Calculated properties

* tetragonal spinel LiZnNbO₄: DFT-PBE energy of formation -2.24 eV/atom
* SrAl2O4 [P21]: DFT-r2SCAN energy of formation -3.31 eV/atom; vs measured: formation enthalpy = -2340.5 kJ/mol (298 K)
* In₆S₇ [P2₁/m, no. 11]: BLYP energy of formation -0.53 eV/atom
* Na₂CdGe₂S₆ [Cc, no. 9]: LAK energy of formation -0.85 eV/atom
* rock-salt TiN [Fm-3m]: LAK energy of formation -1.80 eV/atom; vs measured: formation enthalpy = -338 kJ/mol, or -1.75 eV/atom (rock-salt (B1), 293 K)
* TeCl₄ [C2/c, no. 15]: r2SCAN, corrected for spin-orbit coupling energy of formation -0.73 eV/atom; vs measured: formation enthalpy = -326.4 kJ/mol, or -0.6766 eV/atom (298 K)
* mullite-type BiMn₂O₅: revPBE energy of formation -1.46 eV/atom
* zinc-blende GaN [F4̄3m, no. 216]: r2SCAN-L energy of formation -0.56 eV/atom; vs measured: GaN (P63mc): formation enthalpy = -160 kJ/mol
* scheelite-type CaWO₄: PBE+D3 energy of formation -2.70 eV/atom; vs measured: formation enthalpy = -1645.2 kJ/mol (single crystal, 298 K)
* C15 LaRu₂ [Fd3̄m, no. 227]: revPBE+D3 energy of formation -0.07 eV/atom
* orthorhombic V₂O₅ [Pmmn, no. 59]: MS2 energy of formation -2.33 eV/atom; vs measured: formation enthalpy = -373 kcal/mol (298 K)
* RuGa2 [Fddd]: DFT-r2SCAN energy of formation -0.43 eV/atom; vs measured: formation enthalpy = -123 kJ/mol (give or take 0.017, by direct synthesis calorimetry)
* Th₇Rh₃ [P6₃mc, no. 186]: PET-OMat (a learned potential that was trained on PBE), at its own relaxed structure and not DFT's energy of formation -0.55 eV/atom; vs measured: formation enthalpy = -757.3 kJ/mol (hexagonal, 298 K)
* defect chalcopyrite ZnGa₂Se₄: r2SCAN+D4 energy of formation -0.77 eV/atom
* B20 OsSi: MS2 energy of formation -0.23 eV/atom; vs measured: formation enthalpy = -65.2 kJ/mol (298 K)
* Fe₂SiO₄ [Pnma, no. 62]: revPBE+D3 (remark: D3 may have made this false) energy of formation -1.69 eV/atom; vs measured: formation enthalpy = -1479.3 kJ/mol (fayalite, 298 K)
* tetragonal LaOCl [P4/nmm, no. 129]: DFT-HSE06 energy of formation -3.34 eV/atom; vs measured: formation enthalpy = -1014 kJ/mol (powder, average of published experimental values)
* chalcopyrite CdSnAs₂ [I4̄2d, no. 122]: DFT-PBE energy of formation -0.14 eV/atom; vs measured: formation enthalpy = -60.7 kJ/mol
* Sc₃CrO₆ [R3̄, no. 148]: rVV10 energy of formation -3.37 eV/atom
* cubic Laves phase NbCo₂: r2SCAN+D4 energy of formation -0.07 eV/atom; vs measured: formation enthalpy = -13.7 kcal/mol (298 K)
* NaCl-type RbI: r2SCAN+rVV10 energy of formation -1.71 eV/atom; vs measured: formation enthalpy = -79 kcal/mol (298 K)
* AuI [P42/ncm]: vdW-DF-cx energy of formation 0.04 eV/atom; vs measured: formation enthalpy = 0 eV/atom (298 K)
* covellite CuS: DFT-PBEsol energy of formation -0.23 eV/atom; vs measured: formation enthalpy = -53.1 kJ/mol, or -0.275 eV/atom (covellite, 298.15 K)
* Nowotny–Juza LiCdP: r2SCAN+D4 energy of formation -0.56 eV/atom
* Na₂Ga₂GeS₆ [Fdd2, no. 43]: PBE+D3 energy of formation -0.85 eV/atom
* TlGaTe₂ [I4/mcm, no. 140]: DFT-PBE energy of formation -0.37 eV/atom
* MgTe₂O₅ [Pbcn, no. 60]: HSEsol energy of formation -1.54 eV/atom
* Ag₇PbP₃S₁₂ [P2₁/c, no. 14]: DFT (LDA) energy of formation -0.23 eV/atom
* TmPt2 [Fd-3m]: revPBE energy of formation -1.09 eV/atom
* chalcopyrite CuAlTe₂: rVV10 energy of formation -0.32 eV/atom
* triclinic CuWO₄: DFT-HSE06 energy of formation -1.66 eV/atom; vs measured: formation enthalpy = -1105 kJ/mol (298 K)
* pyrite-type OsS₂ [Pa3̄, no. 205]: DFT-r2SCAN energy of formation -0.50 eV/atom; vs measured: formation enthalpy = -146.9 kJ/mol (cubic, 298 K)